First-principles data

We ran RPBE on CsVI3 in P63/mmc (remark: doubtful: it includes the strain energy of another functional's geometry) and found that its E_f is -1.20 eV/atom. We ran DFT-PBEsol on ordered Mg0.5Cd0.5Se in I-42d and found that its average volume per atom is 27.1 Å3/atom. We ran DFT-r2SCAN on Sn2CSi in P-4m2 and found that its electronic density of states near the Fermi level (within about 0.4 eV) is 0.097 states/eV per atom. We ran DFT-r2SCAN on ordered Ti0.5Zr0.5N in P-6m2 and found that its electronic density of states near the Fermi level (within about 0.4 eV) is 0.294 states/eV per atom. We ran HSEsol on an atomically thin sheet of ordered AlSe0.5S0.5 (two layers, parallel, Se over S) (remark: doubtful) and found that its ionization potential is 6.49 eV. When C15 ZrFe2 is calculated with DFT-PBEsol, the net magnetization is 0.97 μB per atom. As measured, it has a net moment of 1.15 μB/atom (at 4.2 K, from the saturation magnetisation, on a single crystal). We ran MS2 on PdIr intermetallic in P-3m1 (2 + 2 superlattice) and found that its electronic density of states near the Fermi level (within about 0.4 eV) is 1.412 states/eV per atom. We ran PET-OMat-S (machine-learned potential) on ordered Hf0.5Ti0.5C in C2/m and found that its incompressibility is 234 GPa.